Simulation summary

Task: estimate the DFT (PBE) result for ZrTaC2 (#25).
Answer: cell length a 2.895 Å, unit cell dimension b 3.150 Å, lattice parameter c 5.516 Å, volumetric mass density 9.777 g cm⁻³, mean NN distance 2.281 Å and shortest bond length from Ta to its first coordination sphere 2.232 Å

Q: What does DFT (PBE) give for Rh3AgB4 (#25) (+1% uniaxial strain along [001])?
A: The cell length a is 3.602 Å, the unit cell dimension b is 3.734 Å, the lattice parameter c is 6.371 Å, the volumetric mass density is 8.912 g cm⁻³, the mean NN distance is 2.066 Å and the shortest bond length from Ag to its first coordination sphere is 2.370 Å.

Q: What does DFT (PBEsol) give for SnSi5Ge5C (#6) (-1% uniaxial strain along [100])?
A: The cell length a is 6.591 Å, the unit cell dimension b is 3.833 Å, the lattice parameter c is 9.541 Å, the volumetric mass density is 4.369 g cm⁻³, the mean NN distance is 2.254 Å and the shortest bond length from Sn to its first coordination sphere is 2.217 Å.

Q: What does DFT (PBE) give for Dy2V12Co5 (R-3m)?
A: The cell length a is 8.796 Å and the lattice parameter c is 12.41 Å.

Task: estimate the DFT (PBE) result for KLiNb2O6 (#146).
Answer: cell length a 5.357 Å, lattice parameter c 18.80 Å, volumetric mass density 3.496 g cm⁻³, mean NN distance 1.989 Å, shortest bond length from K to its first coordination sphere 2.718 Å and distance from potassium to the furthest atom in its first coordination sphere 2.866 Å

Q: What does DFT (PBEsol) give for NaAg4Sb2 (#166) (+1.5% uniaxial strain along [1-100])?
A: The cell length a is 4.677 Å, the lattice parameter c is 24.62 Å, the volumetric mass density is 7.556 g cm⁻³, the mean NN distance is 2.857 Å, the shortest bond length from Ag to its first coordination sphere is 2.769 Å and the distance from silver to the furthest atom in its first coordination sphere is 3.515 Å.

Q: What does DFT (PBEsol) give for La2NiSiTe6 (#123) (at 5 GPa)?
A: The cell length a is 5.064 Å, the lattice parameter c is 10.02 Å, the volumetric mass density is 7.305 g cm⁻³, the mean NN distance is 2.687 Å and the Te-site bond length averaged over the 2 nearest neighbours is 2.523 Å.

Task: estimate the DFT (r2SCAN) result for YLuAl2O6 (#14).
Answer: cell length a 5.227 Å, unit cell dimension b 5.261 Å, lattice parameter c 10.16 Å, volumetric mass density 5.702 g cm⁻³, mean NN distance 1.845 Å and lattice angle β of the conventional cell 120.4 °

Q: What does DFT (PBE) give for Cs2PbGeI6 (#123) (at 1.5 GPa)?
A: The cell length a is 6.081 Å, the lattice parameter c is 12.08 Å, the volumetric mass density is 4.858 g cm⁻³, the mean NN distance is 3.232 Å, the shortest bond length from Ge to its first coordination sphere is 2.899 Å and the distance from germanium to the furthest atom in its first coordination sphere is 3.040 Å.

Q: What does DFT (PBE) give for RuIn3 (P42/mnm) (-1.5% uniaxial strain along [110])?
A: The cell length a is 7.041 Å, the lattice parameter c is 7.424 Å, the volumetric mass density is 8.042 g cm⁻³, the mean NN distance is 2.687 Å, the shortest bond length from Ru to its first coordination sphere is 2.648 Å and the distance from ruthenium to the furthest atom in its first coordination sphere is 3.103 Å.
In experiments on unstrained RuIn3 (P42/mnm), a = 6.995, c = 7.236 Å (powder X-ray diffraction).

Task: estimate the DFT (PBEsol) result for Pb2HfTiO6 (#123).
Answer: cell length a 4.035 Å, lattice parameter c 7.985 Å, volumetric mass density 9.410 g cm⁻³, mean NN distance 2.137 Å, shortest bond length from O to its first coordination sphere 1.912 Å and distance from oxygen to the furthest atom in its first coordination sphere 2.080 Å

Task: estimate the DFT (PBEsol) result for CoPdAgIn (#216) (at 4 GPa).
Answer: cell length a 6.223 Å, volumetric mass density 10.69 g cm⁻³, mean NN distance 2.695 Å and Co-site bond length averaged over the 8 nearest neighbours 2.695 Å

Q: What does DFT-LDA give for Ba3GeO5 (#140) (remark: doubtful)?
A: The cell length a is 7.136 Å.

Task: estimate the DFT (PBEsol) result for Ta3CN2 (#164).
Answer: cell length a 2.952 Å, lattice parameter c 17.36 Å, volumetric mass density 14.77 g cm⁻³ and mean NN distance 2.223 Å

Q: What does DFT (PBE) give for FeNiSi4 (#166)?
A: The cell length a is 3.807 Å, the lattice parameter c is 18.75 Å, the volumetric mass density is 4.802 g cm⁻³ and the mean NN distance is 2.315 Å.

Q: What does DFT (r2SCAN) give for ZrFe6Ge6 (#191)?
A: The cell length a is 5.064 Å, the lattice parameter c is 8.160 Å, the volumetric mass density is 7.899 g cm⁻³, the mean NN distance is 2.539 Å, the shortest bond length from Ge to its first coordination sphere is 2.507 Å and the distance from germanium to the furthest atom in its first coordination sphere is 2.799 Å.
Experimentally, it has a = 5.041, c = 8.027 Å (diffraction).

Task: estimate the PBE+U result for Gd3AsO7 (#20).
Answer: cell length a 7.477 Å, unit cell dimension b 10.53 Å and lattice parameter c 7.453 Å

Q: What does DFT (PBEsol) give for WMoGeSi3 (#38) (+0.5% biaxial strain in the (100) plane)?
A: The cell length a is 4.554 Å, the unit cell dimension b is 4.584 Å, the lattice parameter c is 7.948 Å, the volumetric mass density is 8.740 g cm⁻³, the mean NN distance is 2.609 Å and the shortest bond length from Si to its first coordination sphere is 2.589 Å.

Task: estimate the DFT (PBE) result for Pd6Ge2Si (#189).
Answer: cell length a 6.697 Å, lattice parameter c 3.489 Å, volumetric mass density 9.949 g cm⁻³, mean NN distance 2.524 Å, shortest bond length from Si to its first coordination sphere 2.454 Å and distance from silicon to the furthest atom in its first coordination sphere 2.616 Å

Q: What does DFT-LDA give for GeBiSbSe4 (#119)?
A: The cell length a is 5.674 Å, the lattice parameter c is 11.21 Å, the volumetric mass density is 6.618 g cm⁻³ and the mean NN distance is 2.783 Å.

Task: estimate the DFT (PBE) result for La5YO9 (#146) (+1.2% biaxial strain in the (0001) plane).
Answer: cell length a 6.829 Å, lattice parameter c 18.15 Å, volumetric mass density 6.302 g cm⁻³, mean NN distance 2.391 Å, shortest bond length from La to its first coordination sphere 2.369 Å and distance from lanthanum to the furthest atom in its first coordination sphere 2.775 Å

Q: What does DFT (PBEsol) give for CoNiCu (#44) (-1.5% biaxial strain in the (100) plane)?
A: The cell length a is 2.489 Å, the unit cell dimension b is 3.467 Å, the lattice parameter c is 7.301 Å, the volumetric mass density is 9.550 g cm⁻³, the mean NN distance is 2.418 Å and the shortest bond length from Cu to its first coordination sphere is 2.417 Å.

Task: estimate the DFT (PBE) result for Be2NiZnAl2 (#6).
Answer: cell length a 5.601 Å, unit cell dimension b 4.865 Å, lattice parameter c 6.415 Å, volumetric mass density 4.084 g cm⁻³, mean NN distance 2.281 Å and lattice angle β of the conventional cell 114.2 °

Q: What does DFT (PBEsol) give for ordered Ta0.25Nb0.75O2 (#65) (-1% biaxial strain in the (001) plane)?
A: The cell length a is 6.882 Å, the unit cell dimension b is 6.892 Å, the lattice parameter c is 5.860 Å, the volumetric mass density is 7.022 g cm⁻³, the mean NN distance is 1.999 Å and the shortest bond length from O to its first coordination sphere is 1.967 Å.

Task: estimate the DFT (PBEsol) result for half-Heusler titanium cobalt antimonide.
Answer: cell length a 5.817 Å, volumetric mass density 7.711 g cm⁻³, mean NN distance 2.519 Å, shortest bond length from Ti to its first coordination sphere 2.519 Å and distance from titanium to the furthest atom in its first coordination sphere 2.519 Å
When it is measured, a = 5.882 Å (half-Heusler, MgAgAs type, ceramic, 300 K, X-ray powder diffraction with Ge standard).

Q: What does PBE+U give for BaCrAlO4 (#5)?
A: The cell length a is 9.148 Å, the unit cell dimension b is 5.333 Å, the lattice parameter c is 9.047 Å and the lattice angle β of the conventional cell is 90.60 °.

Q: What does PBE+D3(BJ) give for InTe (C2/m) (+0.75% biaxial strain in the (001) plane)?
A: The cell length a is 12.47 Å, the unit cell dimension b is 4.490 Å, the lattice parameter c is 4.651 Å, the volumetric mass density is 6.591 g cm⁻³, the mean NN distance is 2.888 Å and the shortest bond length from Te to its first coordination sphere is 2.909 Å.
In the lab, unstrained InTe (tetragonal, I4/mcm) shows a density of 6.29 g/cm³.

Task: estimate the DFT (PBE) result for Nb3Co2Si (#227).
Answer: cell length a 11.19 Å
Experimentally, it has a = 11.196 Å (eta (unfilled Ti2Ni type)).

Task: estimate the DFT (PBEsol) result for α-Si3N4 (P31c) (+1% uniaxial strain along [1-100]).
Answer: cell length a 7.826 Å, lattice parameter c 5.624 Å, volumetric mass density 3.144 g cm⁻³, mean NN distance 1.734 Å, shortest bond length from N to its first coordination sphere 1.727 Å and distance from nitrogen to the furthest atom in its first coordination sphere 1.756 Å
In the lab, unstrained Si3N4 (α, P31c) shows a = 7.748 Å (X-ray diffraction) and a density of 3.2 g/cm³ (300 K).

Q: What does DFT-LDA give for NbMo (#65) (-3% biaxial strain in the (001) plane)?
A: The cell length a is 3.081 Å, the unit cell dimension b is 4.378 Å, the lattice parameter c is 4.611 Å, the volumetric mass density is 10.09 g cm⁻³, the mean NN distance is 2.677 Å and the shortest bond length from Nb to its first coordination sphere is 2.677 Å.

Task: estimate the DFT (PBEsol) result for ScZnAlC2 (P-4m2) (at 12 GPa).
Answer: cell length a 3.562 Å, lattice parameter c 4.798 Å, volumetric mass density 4.401 g cm⁻³, mean NN distance 2.146 Å, shortest bond length from Al to its first coordination sphere 2.140 Å and distance from aluminum to the furthest atom in its first coordination sphere 2.399 Å

Q: What does DFT (PBEsol) give for PbTiO2S (#25)?
A: The cell length a is 3.745 Å, the unit cell dimension b is 4.873 Å, the volumetric mass density is 6.664 g cm⁻³, the mean NN distance is 2.114 Å, the shortest bond length from Ti to its first coordination sphere is 1.736 Å and the distance from titanium to the furthest atom in its first coordination sphere is 1.923 Å.